Simulation summary

Mn2Co4AlSn (space group R-3m)
functional: DFT (PBEsol)
remark: without LO-TO splitting
top optical phonon: 354 cm⁻¹

NaHfPO5 (space group C2/c, monoclinic)
functional: B1WC
theoretical smallest direct gap: 6.230 eV

CsLi2Cl3 (space group P-4m2, tetragonal)
functional: AM05
volume: 26.1 Å³ per atom

PtAgRu6 (space group P2/m, monoclinic), in the CoAgRu6 lattice
functional: r2SCAN meta-GGA
elastic Debye temperature: 475.8 K

VMo8 (space group I4/mmm, tetragonal), (001)-plane biaxial strain: +1.6%
functional: r2SCAN meta-GGA
volume: 15.7 Å³ per atom

HfNb3In2 (space group P1, triclinic), -3% biaxial strain in (001), no Poisson relaxation
functional: r2SCAN meta-GGA
density of states within about 0.4 eV of the Fermi level: 0.680 states/eV per atom
energy relative to the unstrained cell: 36.64 meV/atom
mean in-plane stress, positive in tension: -10.74 GPa

CaVS3 (space group Cmc2_1, orthorhombic)
functional: HSE06 hybrid DFT
largest spin moment on one atom: 1.210 μB

Mn5Co6Al (space group Cmmm)
functional: SevenNet-l3i5 (machine-learned potential)
bulk modulus: 72 GPa

SrBiPO6 (space group P312, trigonal)
functional: DFT (PBEsol)
remark: doubtful
hole mass (harmonic mean over directions): 4.224 m_e

Os3Ge (space group Pm-3m, cubic), in the Fe3Ge lattice
functional: DFT-LDA
density of states within about 0.2 eV of the Fermi level: 1.283 states/eV per atom
mean Fermi velocity: 3.746 10⁵ m/s

UCoSn5 (space group P4/mmm, tetragonal)
functional: HSE06 hybrid DFT
theoretical band gap: 0.00 eV

GeSnTe2 (space group P4/mmm, tetragonal), shear strain of +4.5% between the [001] and [110] directions
functional: r2SCAN meta-GGA
mean distance to the nearest neighbour: 3.091 Å
shortest distance from Te to its first shell of neighbours: 3.091 Å
longest distance from Te to its first shell of neighbours: 3.092 Å

Ag5Pd3Al (space group Imm2, orthorhombic), (010)-plane biaxial strain: -2.4%
functional: EAM (force field)
volume: 15.7 Å³ per atom

RhCo6Al (space group P-6m2, hexagonal)
functional: PET-OMat-S (machine-learned potential)
energy of formation: -0.08 eV per atom

HfWZr2Si4 (space group Pmm2), on the lattice of HfWTi2Si4
functional: DFT-LDA
density of states within about 0.2 eV of the Fermi level: 0.511 states/eV per atom

aluminium monoxide (space group P4_12_12, tetragonal)
functional: PBEsol+D3(BJ)
theoretical smallest direct gap: 3.017 eV

Cr2OSBr2 (space group Pmmn, orthorhombic), pressure: 1 GPa
functional: TM
net moment: 1.00 μB per atom

LaAuPb (space group P6_3mc, hexagonal)
functional: PBE0
theoretical band gap: 0.00 eV

ZrSiS4 (space group I4_1/amd, tetragonal), pressure: 1 GPa
functional: DFT (PBEsol)
volume: 20.5 Å³ per atom

La4PdAg3 (space group Pmm2, orthorhombic), (001)-plane biaxial strain: -0.75%
functional: r2SCAN meta-GGA
lattice constant a: 4.009 Å
lattice constant b: 4.856 Å
lattice constant c: 11.46 Å
density: 7.332 g/cm³
mean distance to the nearest neighbour: 3.083 Å
shortest distance from La to its first shell of neighbours: 3.081 Å

Ba2SnTe3 (space group C2/c, monoclinic), (001)-plane biaxial strain: -0.75%
functional: B1WC
theoretical band gap: 2.45 eV

YSc2SiC (space group P4/mmm)
functional: LAK
remark: doubtful: it includes the strain energy of another functional's geometry
energy of formation: -0.61 eV per atom

C7H5Br2NO2 (space group P-1)
functional: HSE06+D3
volume: 12.6 Å³ per atom
observed: volume 12.35 Å³/atom (293 K, diffraction)

Pd4Co5 (space group I4/mmm, tetragonal)
functional: PET-OMat-S (machine-learned potential)
shear modulus (Hill average): 75.58 GPa
Young's modulus (Hill average): 194.8 GPa
elastic constant C11: 277.7 GPa
elastic constant C12: 70.82 GPa
elastic constant C13: 117.4 GPa
elastic constant C33: 218.8 GPa

HfTi2VO8 (space group C222), -0.8% biaxial strain in the (100) plane
functional: DFT-LDA
net moment: 0.08 μB per atom

C6H10Cl4N4Pt (space group P-1, triclinic), pressure: 1.5 GPa
functional: r2SCAN+D3(BJ)
remark: doubtful
hole mass (harmonic mean over directions): 3.116 m_e

Sn3Se2Te4 (space group P-6m2, hexagonal)
functional: r2SCAN+rVV10
energy of formation: -0.04 eV per atom

stannite Cu2ZnSiTe4 (space group I-42m, tetragonal), (110)-plane biaxial strain: -1.5%
functional: HSE06 hybrid DFT
theoretical smallest direct gap: 1.110 eV
observed: unstrained Cu2ZnSiTe4 (stannite, I-42m): band gap 1.47 eV (300 K, direct)

americium dioxide (space group P4_2/mnm, tetragonal)
functional: r2SCAN meta-GGA
largest spin moment on one atom: 5.254 μB
energy relative to the fluorite structure: 137.2 meV/atom

CaScIn6 (space group P4/mmm, tetragonal)
functional: vdW-DF-C09
density of states within about 0.2 eV of the Fermi level: 0.546 states/eV per atom

tin monoxide (space group Pca2_1, orthorhombic)
functional: rev-vdW-DF2
shear modulus (Hill average): 13.94 GPa
Young's modulus (Hill average): 32.39 GPa
Poisson's ratio (Hill average): 0.162

Y7LuC3N (space group R3m, rhombohedral), pressure: 4.5 GPa
functional: DFT (PBEsol)
volume: 20.2 Å³ per atom